DFT results

MgBe2N2 (P-3m1) was studied in HSE06, where its volume equals 7.5 Å³ per atom. In experiments on MgBe2N2 (P-3m1), the volume is 7.70 Å³/atom (diffraction).
Within r²SCAN, HP-Bi2O3 (P31c) is found to have a net magnetic moment of 0.00 μB per atom.
Within r²SCAN, C14 Laves phase NbFe2 is found to have a volume of 13.7 Å³ per atom.
Within r2SCAN+rVV10, Ga2SiTe(101) (I-42d) is found to have a semilocal electron affinity of 3.70 eV and a semilocal ionisation energy of 4.71 eV.
Sc4Hf3O12 (P-1) was studied in HSE06, where its calculated band gap equals 6.02 eV.
SrCu2GeS4 (I-42m) was studied in r²SCAN, where its electronic permittivity by r2SCAN equals 6.90.
Within r²SCAN, CaWO4 (I4_1/a) is found to have a change of the gap with temperature near 300 K at a fixed lattice, with r2SCAN's phonons of -1.023 meV/K.
Within r²SCAN, Be_i in Y8Si11 (Imm2) is found to have a change of the cell's net moment with one Be atom added of 0.00 μB.
The (112) surface of Sr3Bi4 (Cmcm) was studied in r²SCAN, where its work function equals 3.65 eV.
The (101) surface of Y2Ru3Ge5 (Ibam) was studied in r²SCAN, where its adsorption energy of whole H2 in r2SCAN equals -0.21 eV.
Within HSEsol, K3AsS4 (I-43m) (NSP calculation) is found to have a calculated least direct gap of 3.23 eV and a density of 2.43 g/cm³.
Within PBEsol, Hf2Ti2N3 (C2/m) is found to have a volume of 11.8 Å³ per atom.
Within r²SCAN, Ti8CN7(100) (Fm-3m) is found to have an adsorption energy of whole H2 in r2SCAN of -0.10 eV.
Within r²SCAN, Sr3Mg2O5 (Immm) is found to have a calculated band gap of 1.83 eV.
LiZn2GaS4 (I-42m) was studied in HSE06, where its volume equals 20.0 Å³ per atom.
Within r2SCAN+rVV10, Bi3SbS6 (P2_1/m) is found to have a net magnetic moment of 0.00 μB per atom.
The (112) surface of D022 HfAl3 (I4/mmm) was studied in r²SCAN (remark: on (112), next to Hf), where its barrier to splitting adsorbed H2 in r2SCAN equals 0.29 eV and its transition-state energy for splitting H2 in r2SCAN equals -0.27 eV.
Within r²SCAN, Cr2C (Pnnm) is found to have an elongation of the equilibrium shape of 1.01, a flatness of the equilibrium shape of 1.01, a share of the equilibrium shape on its main form of face of 25 %, a mean surface energy of the equilibrium shape of 2.48 J/m², a formation energy of a 5 nm particle of 0.216 eV per atom and a sphericity of the equilibrium shape of 0.95.
DyPt3Si2 (Imma) was studied in r²SCAN, where its bulk modulus equals 173 GPa.
Within r²SCAN, Cu7Ga5 (P-1) is found to have a density of 8.52 g/cm³, an energy above competing phases of 62 meV/atom, a cohesive energy of 3.51 eV/atom and a states at Fermi level of 0.22 per eV per atom.
Within r2SCAN+rVV10, Ag16AuIn15Te24Se8 (P1) (remark: the magnetic order is undecided) is found to have a net magnetic moment of 0.02 μB per atom.
IrSbS (Pca2_1) was studied in r2SCAN+rVV10, where its net magnetic moment equals 0.00 μB per atom.
Hf4NiGa (P4/mcc) was studied in PBEsol, where its formation energy equals -0.37 eV per atom.
La3ZrIn12 (P4/mmm) was studied in r²SCAN, where its volume equals 25.9 Å³ per atom.